| Crystal | Space group | System | Theory | Remark | Static relative permittivity | observed |
|---|---|---|---|---|---|---|
| Na3PaF8 (sodium octafluoroprotactinate(V)) | I4/mmm, #139 | +2.4% axial strain in the [001] direction | DFT-PBEsol | - | 7.1 | - |
| cubic perovskite rubidium zinc fluoride | - | biaxially strained by +2% in the (110) plane | DFT-PBEsol | - | 9.1 | - |
| α-quartz SiO2 | P3221 | +3% biaxial strain in the (0001) plane, other dimensions held | PBEsol+D3(BJ)-ATM | - | 4.6 | unstrained SiO2 (α-quartz, P3121): static permittivity 4.6 (single crystal) |
| cubic BaF2 | Fm-3m | -3% biaxial strain in the (110) plane, other dimensions held | DFT-PBE | - | 7.2 | unstrained BaF2 (cubic, Fm-3m): static permittivity 7.33 (at 2 MHz) |
| wurtzite aluminum arsenide | P6_3mc, #186 | biaxially strained by -3% in the (0001) plane | DFT (LDA) | - | 11.2 | unstrained AlAs (zincblende, F-43m): static permittivity 10.1 (300 K) |
| barium beryllium oxide (BaBe3O4) | P-62c, #190 | - | DFT-PBE | - | 8.5 | - |
| SnS2 (tin disulfide) | I-42d, #122 | - | DFT-PBE | - | 8.8 | SnS2 (P-3m1): static permittivity 17.8 (in the basal plane) |
| vanadium cobalt silicide (VCoSi) | F-43m, #216 | - | DFT (r2SCAN) | - | 39.4 | - |
| ilmenite cadmium metastannate | R-3, #148 | - | DFT-PBEsol | doubtful | 12.4 | - |
| strontium zinc molybdenum oxide (Sr2ZnMoO6) | I4/m, #87 | - | DFT-PBEsol | - | 34.7 | - |
| cubic NaO3Cl | - | - | DFT-PBEsol | - | 5.5 | static permittivity 5.76 (301 K, unclamped, at 1 kHz) |
| Al2PAs | R3m, #160 | - | DFT-PBEsol | - | 11.0 | - |
| Ga2AlAs2P | I-4m2, #119 | - | DFT-PBE | doubtful | 13.8 | - |
| GaP | R-3m | +1% biaxial strain in the (11-20) plane | DFT-PBEsol | doubtful | 14.1 | unstrained GaP (zincblende, F-43m): static permittivity 11.1 (298 K) |
| spinel sodium molybdate | - | ε_biax = +2% in the (001) plane, all other strains zero | DFT-PBEsol | - | 7.3 | unstrained Na2MoO4 (α, Fd-3m): static permittivity 4.1 (ceramic, at 13.394 GHz, sintered at 660 °C) |
| ZnCdC2O6 | R-3, #148 | - | r2SCAN+D3(BJ)-ATM | - | 9.3 | - |